Benchmark for CeMgPt (P-62m)

Volume
- calculated, r2SCAN meta-GGA: 22.63 Å³/atom
- calculated, DFT (PBE): 22.4 Å³/atom
- calculated, r²SCAN+rVV10: 22.39 Å³/atom
- experiment: 22.70 Å³/atom (diffraction)